First-principles data

HfZr5Au2Ag (Fmm2) was studied in DFT (r2SCAN), where its calculated bandgap energy equals 0.00 eV.

tetragonal palladium(II) sulfide was studied in RPBE, where its volume per atom equals 18.3 Å³/atom. Experimentally, it has a volume of 17.08 Å³/atom (diffraction).

Within DFT-LDA, InAl4GaN6 (P3m1) (+3% biaxial strain in the (10-10) plane) is found to have a c of 15.93 Å, a ρ of 4.483 g/cc, an average nearest-neighbor distance ⟨d_NN⟩ of 1.930 Å, a smallest first-neighbour distance of indium of 2.072 Å, a distance from In to its farthest first-shell neighbor of 2.218 Å and a strain component in the direction normal to (10-10) of -1.938 %.

Within PET-OMat-S+D3(BJ) (machine-learned potential), ordered Cd0.5Zn0.5S (R3m) is found to have a formation enthalpy of -0.75 eV atom⁻¹.